Computed values

USi (space group Pnma) / PBE / largest local moment 1.66 Bohr magnetons / magnetization 0.00 T / Fermi-level spin polarization magnitude 0.0 % / energy gain of the FM state over the most stable alternative spin configuration -15 meV per magnetic atom
Bi2CoFeO6 (space group P4mm, No. 99) / r2SCANh / largest local moment 3.70 Bohr magnetons / magnetization 0.09 T / energy gain of the FM state over the most stable alternative spin configuration -142 meV per magnetic atom
V3MnOs2Be2 (space group C2) / r2SCAN / largest local moment 2.22 Bohr magnetons / magnetization 0.08 T / Fermi-level spin polarization magnitude 2 %
TlMnF6 (space group P-1, No. 2) / r2SCAN+U / largest local moment 3.29 Bohr magnetons / magnetization 0.00 T / energy gain of the FM state over the most stable alternative spin configuration -2 meV per magnetic atom
Cm2Mo3Si4 (space group P21/c, No. 14) / PBE / largest local moment 6.51 Bohr magnetons / magnetization 1.00 T / Fermi-level spin polarization magnitude 3 % / energy gain of the FM state over the most stable alternative spin configuration 4 meV per magnetic atom
Be2MnN2 (space group I4/mmm) / r2SCAN+rVV10 / largest local moment 3.39 Bohr magnetons / magnetization 0.00 T / energy gain of the FM state over the most stable alternative spin configuration -404 meV per magnetic atom
Y2Cr2O7 (space group I41/a, No. 88) / r2SCAN+U / largest local moment 1.76 Bohr magnetons / magnetization 0.38 T
FeMoO4Cl (space group P4/nmm) / r2SCAN+U / largest local moment 3.93 Bohr magnetons / magnetization 0.00 T / energy gain of the FM state over the most stable alternative spin configuration -19 meV per magnetic atom
YMgCo4 (space group F-43m, No. 216) / r2SCAN / largest local moment 1.72 Bohr magnetons / magnetization 0.75 T / Fermi-level spin polarization magnitude 65 % / energy gain of the FM state over the most stable alternative spin configuration 64 meV per magnetic atom [experiment: ordered moment = 1 μB (for Co, spontaneous magnetization per Co atom)]
CsCoO2 (space group Immm, No. 71) / r2SCAN+U / largest local moment 2.76 Bohr magnetons / magnetization 0.00 T / energy gain of the FM state over the most stable alternative spin configuration -1 meV per magnetic atom [experiment: CsCoO2 (Cmce): ordered moment = 2.628 μB (for Co, 300 K, neutron powder diffraction)]
EuPt2Si2 (space group P4/nmm, No. 129) / r2SCAN / largest local moment 6.70 Bohr magnetons / magnetization 0.00 T / Fermi-level spin polarization magnitude 0.0 % / energy gain of the FM state over the most stable alternative spin configuration -9 meV per magnetic atom
orthorhombic LiMnO2 / r2SCAN+U+rVV10 / largest local moment 3.26 Bohr magnetons / magnetization 0.00 T / energy gain of the FM state over the most stable alternative spin configuration -97 meV per magnetic atom [experiment: ordered moment = 3.69 μB (for Mn, at 11 K, by neutron diffraction, on a powder)]
NiBe9 (space group R3m) / r2SCAN / largest local moment 0.29 Bohr magnetons / magnetization 0.00 T / Fermi-level spin polarization magnitude 0.0 % / energy gain of the FM state over the most stable alternative spin configuration -1 meV per magnetic atom
LiTl9Mn3F24 (space group R3m, No. 160) / r2SCAN+U / largest local moment 4.17 Bohr magnetons / magnetization 0.00 T / energy gain of the FM state over the most stable alternative spin configuration -27 meV per magnetic atom
FeTiO3 (space group P-1, No. 2) / r2SCAN+U / largest local moment 3.39 Bohr magnetons / magnetization 0.00 T / energy gain of the FM state over the most stable alternative spin configuration -11 meV per magnetic atom [experiment: FeTiO3 (ilmenite, R-3): ordered moment = 4 μB (for Fe)]
FePdF6 (space group R-3) / r2SCAN (remark: the magnetic order is undecided) / largest local moment 3.87 Bohr magnetons / magnetization 0.00 T
Co2ReO6 (space group P42/mnm, No. 136) / r2SCAN / largest local moment 0.41 Bohr magnetons / magnetization 0.00 T / energy gain of the FM state over the most stable alternative spin configuration -2 meV per magnetic atom
double perovskite Sr2MnMoO6 (space group P21/c, No. 14) / r2SCAN / largest local moment 4.01 Bohr magnetons / magnetization 0.00 T / energy gain of the FM state over the most stable alternative spin configuration -36 meV per magnetic atom [experiment: ordered moment = 4.17 μB (for Mn, 1.8 K, neutron powder diffraction)]
MgMn3C (space group P4mm, No. 99) / r2SCAN / largest local moment 3.26 Bohr magnetons / magnetization 0.00 T / Fermi-level spin polarization magnitude 0.0 % / energy gain of the FM state over the most stable alternative spin configuration -9.6 meV per magnetic atom
double perovskite Pr2CoRuO6 / r2SCAN+U (remark: 4f moments left out) / largest local moment 2.57 Bohr magnetons / magnetization 0.00 T / energy gain of the FM state over the most stable alternative spin configuration -16 meV per magnetic atom
Co3InN (space group Pm-3m, No. 221) / r2SCAN+rVV10 / largest local moment 1.08 Bohr magnetons / magnetization 0.69 T / Fermi-level spin polarization magnitude 50 % / energy gain of the FM state over the most stable alternative spin configuration 83 meV per magnetic atom
spinel Ni2CoO4 (space group Fd-3m) / r2SCAN / largest local moment 2.69 Bohr magnetons / magnetization 0.17 T / Fermi-level spin polarization magnitude 100 % / energy gain of the FM state over the most stable alternative spin configuration -207 meV per magnetic atom
Sr2LaOsO6 (space group P-1, No. 2) / r2SCAN / largest local moment 1.41 Bohr magnetons / magnetization 0.00 T / energy gain of the FM state over the most stable alternative spin configuration -13 meV per magnetic atom
Mn2VGa (space group Fm-3m, No. 225) / PBE / largest local moment 1.39 Bohr magnetons / magnetization 0.47 T / Fermi-level spin polarization magnitude 94 % [experiment: ordered moment = -1.28 μB (for Mn, 295 K, neutron diffraction at room temperature), saturation moment per atom = 0.47 μB (polycrystal, 5 K, magnetometry)]